First-principles data

## AlAs3In5NPSb (P1, no. 1)
PET-MAD-S 1.6 (machine-learned potential) results
longitudinal sound speed in the polycrystalline material: 4.387 km s⁻¹
shear sound speed (polycrystalline): 2.353 km s⁻¹
Debye temperature (elastic): 266.2 K

## ordered GaP0.2As0.8(11-20) surface (R3m, no. 160), d_slab = 8.1 Å
r2SCAN results
remark: doubtful: it includes the strain energy of another functional's geometry
surface energy σ: 0.73 J/m2

## GeO4Ti (Cmmm, no. 65)
PBE results
average volume per atom: 10.3 Å³ per atom

## WMoSi4 (P2), Ga substituting for Si (site 4 of 8), 1 in 24
r2SCAN results
ΔE_sub: 0.05 eV

## rock-salt BaTe (Fm-3m), (110) surface, 9.8 Å film
HSE06 results
conduction band minimum below the vacuum level: 2.24 eV
measured: BaTe (cubic, Fm-3m): electron affinity 1.43 eV (298 K)

## CSi (R3m, no. 160), Al substitutional on Si, -1% biaxial strain in the (111) plane, 1/16 doping
PBE results
lattice constant a: 3.065 angstrom
unit-cell parameter c: 7.640 angstrom
mean dopant–neighbour distance over the 4 closest atoms: 1.976 angstrom
ΔV/V (per-atom volumes): 0.512 %

## SSe2TeZr2 (Pm, no. 6), freestanding sheet, 1-layer-thick film
PBE+D3(BJ) results
theoretical E_gap: 0.00 eV

## IrRhAs2I2, sheet
LDA results
remark: doubtful: it includes the strain energy of another functional's geometry
mixing energy relative to isostructural RhAsI and IrAsI sheets: -5.971 meV atom⁻¹

## NbW2(010) surface (Fmmm, no. 69), d_slab = 9.1 Å
PBE results
workfunction: 4.62 eV

## ilmenite-type MgO3Ti(0001) surface, d_slab = 18.5 Å
PBE+U results
conduction band minimum below the vacuum level: 1.64 eV

## ordered In0.5Ga0.5Sb(010) surface (Cm, no. 8), d_slab = 5.8 Å
MACE-MPA-0 (machine-learned potential) results
surface energy σ: 0.19 J/m2

## Bi2GaO6Sc (R3, no. 146)
PBE results
theoretical widest DOS gap near the Fermi level EF: 3.059 eV
theoretical ε(lowest unoccupied) − ε(highest occupied): 3.059 eV

## 2H-S2Sn (P-3m1, no. 164), freestanding sheet, 3-layer slab
HSE06 results
theoretical direct gap Eg,dir: 2.576 eV
measured: bulk S2Sn (P-3m1): smallest direct gap 2.88 eV (optical measurement)

## BiCo2SbZr2 (P-4m2, no. 115)
LDA results
remark: doubtful: it includes the strain energy of another functional's geometry
ZrCoBi–ZrCoSb mixing energy (F-43m endmembers as reference): 3.107 meV atom⁻¹

## cinnabar-type HgTe
HSE06@PBE results
theoretical E_gap: 0.74 eV
measured: HgTe (F-43m): band gap 0 eV (a semimetal, at an unstated temperature)

## CsIO3 (R3m), P substituting for O, 1 in 27
r2SCAN results
lattice constant a: 6.743 angstrom
unit-cell parameter c: 8.238 angstrom
mean dopant–nearest-neighbour distance: 2.364 angstrom
ΔV/V (per-atom volumes): 4.018 %